Calculated properties

crystal, symmetry, case, method, remark, result, experimental value
B1 lead selenide, -, -, GW (G0W0 from r²SCAN), -, computed widest gap near the Fermi level 0.727 eV; computed gap between filled and empty levels 0.727 eV, "band gap 0.27 eV (cubic, 300 K)"
Ag2HgSiS2Se2, "C2, no. 5", "Cl dopant on a S site (Cl_{S}), sublattice concentration 1/8", hybrid DFT (HSE06), -, computed widest gap near the Fermi level 0.944 eV; computed gap between filled and empty levels 0.000 eV, -
H2CdO2, Cm, "Ag substituting for Cd, 1 in 6", MS-B86bl, doubtful, computed widest gap near the Fermi level 0.742 eV, "H2CdO2 (P-3m1): band gap 4.45 eV (nanostructure, 40 nm, optical absorption)"
TlSn2Br5, "Fmmm, no. 69", "Pb dopant on a Tl site (Pb_{Tl}), sublattice concentration 1/4", DFT (r2SCAN), -, computed widest gap near the Fermi level 2.636 eV; computed gap between filled and empty levels 0.000 eV, -